DFT results

lead zinc tungstate (Pb2ZnWO6) [I4/m] by MACE-MPA-0 (machine-learned potential) => lowest optical-branch frequency at the BZ center (negative for an imaginary mode) -62.32 cm⁻¹
Ga1 Ge3 Ir4 La2 [P-4m2] by DFT (PBEsol) (remark: without LO-TO splitting) => highest optical phonon frequency at Γ 272 cm⁻¹
F6 In1 K3 [I4/m] by SCAN => calculated Eg (direct) 6.292 eV
Si1 Ti1 V1 [P4/nmm], fixed HfVSi cell by HSE06 hybrid DFT => calculated bandgap energy 0.0 eV
Al3 Cu1 Sc2 [P3m1] by PET-OMAD-S (machine-learned potential) => B0 81 GPa
Ag1 Cu2 Ru1 [P2/m] by MACE-MPA-0 (machine-learned potential) => B0 148 GPa
Cu1 F8 Mn2 Sr1 [Cmmm], fixed SrCuFe2F8 cell by r2SCAN meta-GGA (remark: doubtful: the gap is so narrow that the bands may be crossed or inverted) => calculated bandgap energy 0.0 eV
Cd1 F6 Pt1 [P-31c] by TM => calculated Eg (direct) 2.457 eV
C16H10HgN4O2 [P-1], at 1.5 GPa by r2SCAN+D3(BJ) => cell volume per atom 9 Å³ per atom; vs experiment: C16H10HgN4O2 (P-1) at ambient pressure: volume = 10.44 Å³/atom (85 K, diffraction)
Hg2 Mg1 S3 [Cc] by SCAN+rVV10 => formation enthalpy -0.7 eV atom⁻¹
Ba1 Ga2 Ge1 O6 [R-3] by SevenNet-l3i5 (machine-learned potential) => cell volume per atom 14 Å³ per atom
VNi [P4/mmm] by DFT (PBEsol) (remark: without LO-TO splitting) => highest optical phonon frequency at Γ 286 cm⁻¹
C4 Si1 Sn5 [R3m] by r2SCAN meta-GGA (remark: doubtful: the k-mesh, or the interpolation on it, may be too coarse) => DOS within ~0.2 eV of EF 0.345 states/eV per atom
Rb3 Se1 Ta1 Te3 [Cm], Cm configuration, 47% heteroatomic pairs by PET-OMat-S (machine-learned potential) => cell volume per atom 44 Å³ per atom
Fe11 Si1 [Cmmm], ferromagnetic by OFR2 => DOS within ~0.4 eV of EF 0.811 states/eV per atom, spin polarisation of the electronic states near the Fermi level 11.05 %, max. atomic spin moment ms 2.377 μ_B
Ba3 Cd1 O4 [Cmmm] by HSE06 hybrid DFT => cell volume per atom 20 Å³ per atom
Hf2 O1 Zr1 [Cc], -0.5% isotropic strain within the (001) plane by DFT (PBEsol) => cell volume per atom 17 Å³ per atom
Ga4PBi3 [P-43m] by r2SCAN meta-GGA => formation enthalpy -0.1 eV atom⁻¹
MoNbCN [C2/m] by MACE-MPA-0 (machine-learned potential) => lowest optical-branch frequency at the BZ center (negative for an imaginary mode) -59.29 cm⁻¹
S1 Se7 Sn3 Ti1 [P3m1], +1.5% isotropic strain within the (0001) plane by HSE06+D3 => calculated bandgap energy 0.9 eV
Rb1 Ru1 S2 [C2/c], at 1.5 GPa by TM (remark: doubtful: the average over energy may be far from the value at the Fermi level itself, and can even change the other way) => DOS within ~0.2 eV of EF 0.720 states/eV per atom
Mo5 N3 W1 [P3m1] by PET-MAD-S 1.6 (machine-learned potential) => lowest optical-branch frequency at the BZ center (negative for an imaginary mode) 58.04 cm⁻¹
Al3 Cu3 Mo1 Nb1 [Pmm2], uniaxial strain ε = +2.4% along [001] by HSE12 => calculated bandgap energy 0.0 eV
C3 Pb5 Si4 [Pm] by PET-OMat-S (machine-learned potential) => B0 38 GPa
hexagonal nickel nitride, +2% isotropic strain within the (10-10) plane by HISS => cell volume per atom 10 Å³ per atom
C34H44 [P-1], at 1.5 GPa by r2SCAN+D4 => calculated Eg (direct) 1.578 eV
FePdTi2 [P4/mmm] by PBEsol+SOC => DOS within ~0.2 eV of EF 1.049 states/eV per atom, max. atomic spin moment ms 0.979 μ_B, largest absolute orbital contribution to an atom's magnetic moment 0.020 μ_B
HfSi3Se8 [C2/m] by SevenNet-l3i5 (machine-learned potential) => cell volume per atom 23 Å³ per atom
O8 Si1 Ti2 Zr1 [P422] by PBEsol+DMFT => calculated bandgap energy 2.6 eV
Ac2 Hf1 N2 O2 [I4/mmm] by mBEEF (remark: doubtful) => effective mass of electrons 0.30 m0
LaAg4Al2 [I4/mmm] by DFT (PBEsol) => DOS within ~0.2 eV of EF 0.412 states/eV per atom
Gd1 La6 Se8 [Fm-3m] by r2SCAN meta-GGA => B0 62 GPa